{"compound": "orthorhombic ordered Ta0.5Nb0.5B2", "space_group": "Immm, no. 71", "method": "SevenNet-l3i5 (machine-learned potential)", "bulk modulus B_0 [GPa]": 297}
{"compound": "2H-tungsten disulfide", "space_group": "P6_3/mmc, no. 194", "system": "atomically thin sheet, 3 layers", "method": "DFT (r2SCAN)", "E_vac − E_CBM [eV]": 3.98, "expt.": "WS2 (R3m): electron affinity = 3.62 eV (film, 1 layer, inverse photoemission with UPS)"}
{"compound": "trigonal MoO9ReW", "space_group": "P3m1, no. 156", "method": "DFT (PBEsol)", "mean density of states in a window of roughly ±0.4 eV centred on E_F [states/eV per atom]": 0.139}
{"compound": "ordered Hf0.75Ti0.25S2", "system": "atomically thin sheet", "method": "DFT (PBEsol)", "E_vac − E_CBM [eV]": 5.49}
{"compound": "Zr6FeTe2", "space_group": "P-62m", "method": "DFT (r2SCAN)", "atomic volume [Å³ per atom]": 21.2}
{"compound": "orthorhombic Mo2S8TaTi", "space_group": "Pmm2, no. 25", "system": "neutral V_Mo center (site 2 of 2), 24-atom cell, from the pure elements", "method": "PBE+D3(BJ)", "formation energy [eV]": 5.54}
{"compound": "monoclinic O7ScSi2Y", "space_group": "C2, no. 5", "system": "Ga_Si center, 1 in 6", "method": "DFT (LDA)", "net spin magnetization integrated over the cell [Bohr magnetons]": 1, "maximum atom-resolved spin moment [Bohr magnetons]": 0.423}
{"compound": "orthorhombic NbO4V", "space_group": "Cmmm, no. 65", "method": "optB88-vdW", "mean density of states in a window of roughly ±0.4 eV centred on E_F [states/eV per atom]": 0.527, "DOS spin polarization near E_F [%]": 79.51, "maximum atom-resolved spin moment [Bohr magnetons]": 1.530}
{"compound": "chalcopyrite As2BeSn", "system": "(110) surface plane, 7.9 Å film", "method": "DFT (r2SCAN)", "mean NN distance [Å]": 2.327, "vertical distance between the film's topmost and bottommost nuclei [Å]": 6.537, "smallest interatomic separation [Å]": 2.212}
{"compound": "monoclinic BiSb3Se2Te4", "space_group": "Pm, no. 6", "system": "atomically thin sheet, 1 layer", "method": "PBE+D3", "remark": "doubtful", "E_vac − E_CBM [eV]": 4.11}
{"compound": "orthorhombic ordered Ge0.5Si0.5O2", "space_group": "Cmmm, no. 65", "system": "(010) surface plane, 6.1 Å film", "method": "MS2", "ionization potential [eV]": 8.22}
{"compound": "monoclinic ordered W0.25Mo0.75", "space_group": "C2/m, no. 12", "system": "(100) surface plane, 8.9 Å film", "method": "DFT (PBEsol)", "surface energy γ [J m-2]": 3.23}
{"compound": "Sc2BC2", "system": "(110) film, about 9 Å thick", "method": "DFT (PBEsol)", "mean density of states in a window of roughly ±0.2 eV centred on E_F [states/eV per atom]": 0.315}
{"compound": "orthorhombic ordered PbGe0.5Si2.5", "space_group": "Cmm2, no. 35", "system": "Al_Pb center, 25% Al", "method": "revPBE", "mean density of states in a window of roughly ±0.4 eV centred on E_F [states/eV per atom]": 0.197}
{"compound": "orthorhombic titanium monoselenide (TiSe)", "space_group": "Pnma, no. 62", "method": "DFT (PBEsol)", "a [Å]": 6.404, "b-axis lattice constant [Å]": 3.409, "cell parameter along the c axis [Å]": 6.174, "crystal density [g cm⁻³]": 6.251, "mean NN distance [Å]": 2.514, "smallest interatomic separation [Å]": 2.514, "expt.": "a = 6.462, b = 3.494, c = 6.222 Å (X-ray diffraction, on the paper's own axes)"}
{"compound": "monoclinic ordered BiSbS0.5Te2.5", "space_group": "Cm, no. 8", "system": "Mg_Sb center (site 1 of 2), 1 in 6", "method": "DFT (LDA)", "remark": "doubtful: it includes the strain energy of another functional's geometry", "ΔE_sub [eV]": -0.95}
{"compound": "tetragonal As2Ru2Sr", "space_group": "I4/mmm, no. 139", "system": "(100) surface plane, 4.2 Å film", "method": "DFT (PBE)", "remark": "doubtful: it includes the strain energy of another functional's geometry", "surface energy γ [J m-2]": 1.35}
{"compound": "zincblende indium phosphide", "space_group": "F-43m, no. 216", "system": "(110) surface plane, 12.4 Å film", "method": "DFT (LDA)", "E_vac − E_CBM [eV]": 4.31, "expt.": "electron affinity = 4.38 eV (single crystal, (110) face, photoelectric threshold minus gap)"}
{"compound": "tetragonal BiI2LaO2", "space_group": "P4mm, no. 99", "method": "SevenNet-0+D3(BJ) (machine-learned potential)", "atomic volume [Å³ per atom]": 25.2}
{"compound": "WC-type NbN", "space_group": "P-6m2", "system": "(11-20) surface, 5.8 Å film", "method": "DFT (LDA)", "surface energy γ [J m-2]": 3.36}
{"compound": "sphalerite zinc selenide", "method": "PBE+D3(BJ)", "atomic volume [Å³ per atom]": 22.6, "expt.": "volume = 22.55 Å³/atom (diffraction)"}
{"compound": "tetragonal As4BVZn2", "space_group": "I-4, no. 82", "method": "DFT (PBEsol)", "a [Å]": 5.352, "cell parameter along the c axis [Å]": 10.86}
{"compound": "BiIn2Sb", "system": "atomically thin sheet", "method": "DFT (r2SCAN)", "electron work function [eV]": 4.82}
{"compound": "wurtzite magnesium telluride", "system": "(10-10) surface plane, 4.0 Å film", "method": "WC", "E_vac − E_CBM [eV]": 3.01}